## orthorhombic Cd2Mg2SeTe3 in Fmm2, No. 42
PET-OMAD-S+D3(BJ) (machine-learned potential) results
G_Hill: 10.95 GPa
VRH-averaged elastic modulus E: 30.31 GPa
Poisson's ratio (Voigt–Reuss–Hill average): 0.384
aggregate compressional wave velocity VP: 3.421 km s⁻¹
transverse wave speed cT in a polycrystalline solid: 1.487 km s⁻¹
Debye temperature ΘD from the average sound velocity: 159.5 K

## rhombohedral CdSeSnTe in R3m, No. 160
MACE-MPA-0 (machine-learned potential) results
G_Hill: 14.28 GPa
VRH-averaged elastic modulus E: 38.18 GPa
stiffness matrix element C11: 62.08 GPa
stiffness matrix element C12: 32.15 GPa
stiffness matrix element C13: 27.91 GPa
stiffness matrix element C33: 53.48 GPa

## hexagonal CoNbSi in P-62m, No. 189
PET-OMat-S (machine-learned potential) results
G_Hill: 91.36 GPa
VRH-averaged elastic modulus E: 237.7 GPa
stiffness matrix element C11: 305.2 GPa
stiffness matrix element C12: 126.0 GPa
stiffness matrix element C13: 167.6 GPa
stiffness matrix element C33: 258.5 GPa

## GaAlBN3 in P3m1
PET-OMAD-S (machine-learned potential) results
G_Hill: 100.7 GPa
VRH-averaged elastic modulus E: 262.2 GPa
stiffness matrix element C11: 326.8 GPa
stiffness matrix element C12: 186.0 GPa
stiffness matrix element C13: 108.3 GPa
stiffness matrix element C33: 550.6 GPa

## In5P3Bi2 in I-4m2, on the lattice of In5P3Sb2
r²SCAN results
G_Hill: 22.74 GPa
VRH-averaged elastic modulus E: 60.70 GPa
stiffness matrix element C11: 101.4 GPa
stiffness matrix element C12: 32.72 GPa
stiffness matrix element C13: 50.27 GPa
stiffness matrix element C33: 81.15 GPa

## monoclinic OPTa in P2_1/c, No. 14
MACE-MPA-0 (machine-learned potential) results
remark: doubtful: it relaxed to a cell whose proportions differ from the given one's by over 8%
G_Hill: 37.70 GPa
VRH-averaged elastic modulus E: 102.0 GPa
Poisson's ratio (Voigt–Reuss–Hill average): 0.352
aggregate compressional wave velocity VP: 4.342 km s⁻¹
transverse wave speed cT in a polycrystalline solid: 2.074 km s⁻¹
Debye temperature ΘD from the average sound velocity: 285.5 K

## C in Fd-3m
PBE results
G_Hill: 506.5 GPa
VRH-averaged elastic modulus E: 1085 GPa
stiffness matrix element C11: 1015 GPa
stiffness matrix element C44: 552.8 GPa
transverse wave speed cT in a polycrystalline solid: 12.14 km s⁻¹
observed: shear modulus = 535 GPa (diamond), Young's modulus = 1000 GPa (diamond, type IIa), C11 = 1079 GPa (cubic, single crystal), C44 = 576 GPa (diamond, 300 K), transverse speed of sound = 12.304 km/s (cubic, 0 K)

## tetragonal Ga2InP3 in I-4m2, No. 119, on the lattice of InGa2As3
PBEsol results
G_Hill: 39.09 GPa
VRH-averaged elastic modulus E: 90.05 GPa
stiffness matrix element C11: 99.58 GPa
stiffness matrix element C12: 5.18 GPa
stiffness matrix element C13: 23.61 GPa

## monoclinic ordered Hf0.5Ti0.5Br4 in P2, No. 3
PET-MAD-S 1.6+D3(BJ) (machine-learned potential) results
G_Hill: 7.88 GPa
VRH-averaged elastic modulus E: 19.66 GPa

## cubic ordered Na0.75Li0.25Br in P-43m, No. 215
PET-OMAD-S (machine-learned potential) results
G_Hill: 1.61 GPa
VRH-averaged elastic modulus E: 4.67 GPa
stiffness matrix element C11: 15.98 GPa
stiffness matrix element C12: 14.15 GPa
stiffness matrix element C44: 2.36 GPa

## tetragonal CuF2K in P4/mmm, No. 123
SevenNet-l3i5 (machine-learned potential) results
G_Hill: 16.11 GPa
VRH-averaged elastic modulus E: 42.97 GPa
stiffness matrix element C11: 62.03 GPa
stiffness matrix element C12: 44.53 GPa
stiffness matrix element C13: 23.91 GPa
stiffness matrix element C33: 78.10 GPa

## tetragonal ordered Sn0.25Si0.75 in P-4m2, No. 115, on the lattice of GeSi3
PET-OMAD-S (machine-learned potential) results
G_Hill: 27.02 GPa
VRH-averaged elastic modulus E: 75.35 GPa
stiffness matrix element C11: 171.8 GPa
stiffness matrix element C12: 84.53 GPa
stiffness matrix element C13: 102.9 GPa
stiffness matrix element C33: 145.5 GPa

## orthorhombic Cd2HgS2Se in Imm2, No. 44
Stillinger-Weber (force field) results
G_Hill: 32.13 GPa
VRH-averaged elastic modulus E: 81.62 GPa
Poisson's ratio (Voigt–Reuss–Hill average): 0.270
aggregate compressional wave velocity VP: 4.096 km s⁻¹
transverse wave speed cT in a polycrystalline solid: 2.298 km s⁻¹
Debye temperature ΘD from the average sound velocity: 257.5 K

## B2 nickel monoaluminide
EAM (force field) results
G_Hill: 24.29 GPa
VRH-averaged elastic modulus E: 67.38 GPa
stiffness matrix element C11: 104.1 GPa
stiffness matrix element C12: 97.24 GPa
stiffness matrix element C44: 65.40 GPa
Poisson's ratio (Voigt–Reuss–Hill average): 0.387
observed: shear modulus = 70 GPa (single crystal, aggregate average of measured single-crystal constants), Young's modulus = 206 GPa (B2), C11 = 199 GPa, C12 = 143.2 GPa (single crystal), C44 = 116.8 GPa (single crystal), Poisson's ratio = 0.31 (CsCl type (B2))

## CrMoC in I-4m2
PET-OMat-S (machine-learned potential) results
G_Hill: 129.4 GPa
VRH-averaged elastic modulus E: 320.6 GPa
stiffness matrix element C11: 535.3 GPa
stiffness matrix element C12: 101.6 GPa
stiffness matrix element C13: 106.1 GPa
stiffness matrix element C33: 252.2 GPa

## trigonal CuO2Zn in P3m1, No. 156
SevenNet-l3i5 (machine-learned potential) results
G_Hill: 14.92 GPa
VRH-averaged elastic modulus E: 42.82 GPa
energy difference ΔE with respect to the R3m phase: -4.40 meV per atom
Poisson's ratio (Voigt–Reuss–Hill average): 0.435
aggregate compressional wave velocity VP: 4.836 km s⁻¹
transverse wave speed cT in a polycrystalline solid: 1.642 km s⁻¹

## orthorhombic MoN2V in Pmm2, No. 25
MACE-MPA-0 (machine-learned potential) results
G_Hill: 146.7 GPa
VRH-averaged elastic modulus E: 384.6 GPa
Poisson's ratio (Voigt–Reuss–Hill average): 0.311
aggregate compressional wave velocity VP: 8.308 km s⁻¹
transverse wave speed cT in a polycrystalline solid: 4.355 km s⁻¹
Debye temperature ΘD from the average sound velocity: 687.5 K

## monoclinic GeHfNi3Si3 in Pm, No. 6
PET-OMat-S (machine-learned potential) results
G_Hill: 48.69 GPa
VRH-averaged elastic modulus E: 130.9 GPa

## CoNi2Al in R3m
PET-OMat-S (machine-learned potential) results
G_Hill: 75.87 GPa
VRH-averaged elastic modulus E: 197.1 GPa
stiffness matrix element C11: 274.9 GPa
stiffness matrix element C12: 114.7 GPa
stiffness matrix element C13: 87.05 GPa
stiffness matrix element C33: 344.7 GPa

## cubic Ir4ScSm in F-43m, No. 216
PET-OMat-S (machine-learned potential) results
G_Hill: 78.64 GPa
VRH-averaged elastic modulus E: 208.4 GPa
stiffness matrix element C11: 276.9 GPa
stiffness matrix element C12: 158.9 GPa
stiffness matrix element C44: 95.33 GPa

## Ni4MnAl3 in Im-3m
SevenNet-0 (machine-learned potential) results
G_Hill: 33.17 GPa
VRH-averaged elastic modulus E: 92.39 GPa
stiffness matrix element C11: 154.0 GPa
stiffness matrix element C12: 138.3 GPa
stiffness matrix element C13: 138.5 GPa
stiffness matrix element C33: 153.7 GPa

## trigonal Cd4Hg2SeTe5 in P3m1, No. 156
MACE-MPA-0 (machine-learned potential) results
G_Hill: 12.57 GPa
VRH-averaged elastic modulus E: 33.63 GPa
stiffness matrix element C11: 55.97 GPa
stiffness matrix element C12: 26.15 GPa
stiffness matrix element C13: 21.55 GPa
stiffness matrix element C33: 60.81 GPa

## Al7PAs5Sb in R3m
PET-OMAD-S (machine-learned potential) results
G_Hill: 34.47 GPa
VRH-averaged elastic modulus E: 88.09 GPa
Poisson's ratio (Voigt–Reuss–Hill average): 0.278
Vickers hardness HV from an empirical formula: 5.204 GPa
aggregate compressional wave velocity VP: 5.546 km s⁻¹
transverse wave speed cT in a polycrystalline solid: 3.076 km s⁻¹

## cubic ordered Zn0.25Hg0.75Se in P-43m, No. 215
PET-OMat-S (machine-learned potential) results
G_Hill: 16.69 GPa
VRH-averaged elastic modulus E: 44.55 GPa
stiffness matrix element C11: 57.45 GPa
stiffness matrix element C12: 38.54 GPa
stiffness matrix element C44: 24.41 GPa
Poisson's ratio (Voigt–Reuss–Hill average): 0.335